Calculated properties

Ti3GaN2 [P63/mmc] by LDA (VWN) => density of states within about 0.4 eV of the Fermi level 0.493 states/eV per atom
InSc3Ag2 [P4/mmm] by HISS => density of states within about 0.4 eV of the Fermi level 0.487 states/eV per atom
BaMgAu2Sn [F222] by DFT-PBEsol => density of states within about 0.4 eV of the Fermi level 0.500 states/eV per atom
Zr2VMo3N6 [P312] by DFT-HSE06 => density of states within about 0.4 eV of the Fermi level 0.250 states/eV per atom
MnCoNi10 [C2/m] by HSEsol => density of states within about 0.4 eV of the Fermi level 0.332 states/eV per atom, spin polarisation near the Fermi level -39.12 %, largest spin moment on one atom 3.887 μB
MgMnGe [P4/nmm] by DFT (LDA) => density of states within about 0.4 eV of the Fermi level 0.680 states/eV per atom, spin polarisation near the Fermi level -11.56 %, largest spin moment on one atom 3.164 μB [experiment: ordered moment 3.3 μB (powder, for Mn, 2 K, neutron diffraction)]
Lu6NbO12 [R-3] by DFT-r2SCAN => density of states within about 0.4 eV of the Fermi level 0.487 states/eV per atom
Sn4Ge3PbSi2 [R3m] by PBEsol+SOC => density of states within about 0.4 eV of the Fermi level 0.143 states/eV per atom
CaScPt2 [Amm2] by DFT-HSE06 => density of states within about 0.4 eV of the Fermi level 0.394 states/eV per atom
Ta4Pt [C2/m] by DFT-PBEsol => density of states within about 0.4 eV of the Fermi level 0.840 states/eV per atom, shear modulus (Hill average) 77.71 GPa, Young's modulus (Hill average) 209.2 GPa, highest zone-centre vibration of the computed cell 186.5 cm⁻¹, Poisson's ratio (Hill average) 0.346, longitudinal speed of sound in a polycrystal 4.284 km/s
Ti2Cd [C2/m] by HSEsol (remark: doubtful: the average over energy may be far from the value at the Fermi level itself, and can even change the other way) => density of states within about 0.4 eV of the Fermi level 0.377 states/eV per atom
Ba5In [P4/mmm] by DFT-HSE06 => density of states within about 0.4 eV of the Fermi level 1.226 states/eV per atom, highest zone-centre vibration of the computed cell 91.20 cm⁻¹
ordered Hf1.5Ti0.5Ge [Fmm2] by DFT-PBEsol => density of states within about 0.4 eV of the Fermi level 0.514 states/eV per atom, shear modulus (Hill average) 97.44 GPa, Young's modulus (Hill average) 237.4 GPa, highest zone-centre vibration of the computed cell 278.7 cm⁻¹, energy of mixing from Hf2Ge and Ti2Ge in the I4/mcm structure 22.32 meV/atom, Poisson's ratio (Hill average) 0.218
Pd7PtB4 [Cm] by DFT (LDA) => density of states within about 0.4 eV of the Fermi level 0.274 states/eV per atom
Ti4Co7Ni [P2/m] by optB88-vdW => density of states within about 0.4 eV of the Fermi level 1.438 states/eV per atom
Ta2Al3Sn [Fmmm] by DFT-r2SCAN => density of states within about 0.4 eV of the Fermi level 0.353 states/eV per atom, highest zone-centre vibration of the computed cell 365.0 cm⁻¹
CaYAu2Li2 [Cm] by r²SCAN+SOC => density of states within about 0.4 eV of the Fermi level 0.549 states/eV per atom, energy of mixing from CaAuLi and YAuLi in the Imm2 structure -9.461 meV/atom
HfNb2Ru3N6 [P312] by PBEsol+SOC => density of states within about 0.4 eV of the Fermi level 0.502 states/eV per atom
Fe6BSiGe [P-6] by r²SCAN+rVV10 => density of states within about 0.4 eV of the Fermi level 0.417 states/eV per atom, spin polarisation near the Fermi level -59.28 %, largest spin moment on one atom 2.506 μB, energy of mixing from Fe6BGe2 and Fe6BSi2 in the P-62m structure -2.156 meV/atom
V2MoCr [Immm] by r²SCAN+rVV10 => density of states within about 0.4 eV of the Fermi level 0.939 states/eV per atom
Hf2ZrGa3Al6 [Fmmm], under biaxial strain of +1.6% in the (001) plane by DFT-r2SCAN => density of states within about 0.4 eV of the Fermi level 0.287 states/eV per atom, energy relative to the unstrained cell 7.880 meV/atom, mean in-plane stress, positive in tension 4.404 GPa
Mg3LaAl8 [P3m1] by DFT-HSE06 => density of states within about 0.4 eV of the Fermi level 0.343 states/eV per atom
ordered TiS0.4Se1.2Te0.4 [P3m1], under biaxial strain of +1% in the (0001) plane by vdW-DF3-opt2 => density of states within about 0.4 eV of the Fermi level 0.461 states/eV per atom, energy relative to the unstrained cell 1.711 meV/atom, mean in-plane stress, positive in tension 1.214 GPa
Ba3Sc2ZrSO8 [C2/m] by DFT-HSE06 => density of states within about 0.4 eV of the Fermi level 0.203 states/eV per atom
NiPd3In8 [Pm-3m] by SCAN+rVV10 (remark: doubtful) => density of states within about 0.4 eV of the Fermi level 0.339 states/eV per atom
WTiMo2Te8 [Pmm2], under 1.5 GPa by r²SCAN+rVV10 => density of states within about 0.4 eV of the Fermi level 0.398 states/eV per atom
In7N3As3Sb [Imm2], -2.4% uniaxial deformation along [001] by HSEsol => density of states within about 0.4 eV of the Fermi level 0.075 states/eV per atom, energy relative to the unstrained cell 1.253 meV/atom, uniaxial stress, positive in tension -0.656 GPa
Ca4Au4BiSb3 [P-43m], in the Sr4Au4BiSb3 lattice by DFT-HSE06 => density of states within about 0.4 eV of the Fermi level 0.058 states/eV per atom
Pt3Zn [Fmmm] by DFT (LDA) => density of states within about 0.4 eV of the Fermi level 0.957 states/eV per atom
Cd3Al3Sb3SO2 [Cm] by DFT-PBEsol => density of states within about 0.4 eV of the Fermi level 0.144 states/eV per atom, highest zone-centre vibration of the computed cell 664.8 cm⁻¹, energy of mixing from CdAlSbS and CdAlSbO in the R3m structure 8.802 meV/atom
HfAgGa [P-6m2] by DFT-HSE06 => density of states within about 0.4 eV of the Fermi level 0.403 states/eV per atom, shear modulus (Hill average) 67.84 GPa, Young's modulus (Hill average) 171.9 GPa, elastic constant C11 222.8 GPa, elastic constant C12 84.69 GPa, elastic constant C13 73.26 GPa
eta-AuSn4 [Ccce] by HSE12s => density of states within about 0.4 eV of the Fermi level 0.379 states/eV per atom